Computed values

Vac$_{\mathrm{Sr}}$ in monoclinic Sr$_{3}$Ga$_{2}$P$_{4}$ (C2/c) (8f lattice site located at 0.12, 0.37, 0.54) was studied in r²SCAN with HSE06 band edges (remark: further charges may be stable), where its transition level (2+/2−) above E$_{v}$ equals 0.13 eV and its transition level (2+/2−) below E$_{c}$ equals 1.65 eV.
A randomly substituted solid solution of Cd$_{x}$Pd$_{1-x}$Se (x = 0.875) (P6$_{3}$mc) was studied in r²SCAN+rVV10 (remark: The cell didn't keep the structure that is given, since its atoms moved up to 1.1 Å from their sites and it was strained by 9%, so its values are those of a distorted form), where its E$_{f}$ equals -0.6 eV per atom.
A random alloy of Ni0.5Fe0.5Ta2O6 (P42/mnm) was studied in HSE06 hybrid DFT, where its theoretical electronic band gap equals 2.6 eV.
tetragonal BaAl$_{2}$Te$_{4}$ (100) (P4/nbm) (2 Te termination above BaAl$_{2}$) was studied in r²SCAN+rVV10, where its isotropic surface stress f (tensile positive) equals 0.5 N/m.
Interstitial Sb in InAl4Sb5 (Imm2) (in the growth that favours it most) was studied in r²SCAN+rVV10 with HSE06 band edges (remark: further charges may be stable), where its defect formation enthalpy with the Fermi energy at midgap equals 3.10 eV.
The (010) surface of Y2MnCrO6 (P21/c) (ending in 2 O over Y, pattern: 2 of 2 that end so) was studied in r²SCAN+U, where its Cr magnetic moment (topmost sites, within atomic spheres) equals 2.32 μB and its Mn magnetic moment (topmost sites, within atomic spheres) equals 3.16 μB.
Co$_{\mathrm{Te}}$ in monoclinic PtTeSe$_{4}$ (C2/m) was studied in r²SCAN+rVV10 with HSE06 band edges, where its acceptor ionization energy (0/−) equals 0.01 eV and its acceptor level (0/−) below E$_{c}$ equals 0.42 eV.
Within r²SCAN+rVV10 with HSE06 band edges, I vacancy in NbI4 (Cmc21) (site 8b at 0.24 0.24 0.84) is found to have a donor level (+/0) above E$_{v}$ of 0.64 eV and a donor ionization energy (+/0) of 0.38 eV.
Neutral Vac$_{\mathrm{O}}$ in perovskite GdTiO$_{3}$ (Wyckoff 8d, x = 0.19, y = 0.56, z = 0.69, oxygen-rich growth) was studied in r²SCAN+U, where its change in net magnetic moment equals 0.0 μB.
Within HSE06 hybrid DFT, the C$_{\mathrm{O}}$–F$_{\mathrm{O}}$ complex in α-quartz silicon dioxide (P3$_{2}$21) (remark: the host may rearrange around C_O–F_O(+3); C_O–F_O(+3) may not be converged) is found to have a defect magnetic moment μ in the q = +3 state of 0 μB.
Within r²SCAN with HSE06 band edges, Cd$_{\mathrm{Ag}}$ in orthorhombic SrAgAsO$_{4}$ (Cmcm) (μ$_{i}$ fixed by the host's decomposition phases) is found to have a defect formation enthalpy with the Fermi energy at midgap of 0.84 eV.
Within r2SCAN meta-GGA, tetragonal CaGaN (P4/nmm) is found to have a cell volume per atom of 16 Å³ per atom. As measured, CaGaN (P4/nmm) has a volume of 16.05 Å³/atom (diffraction).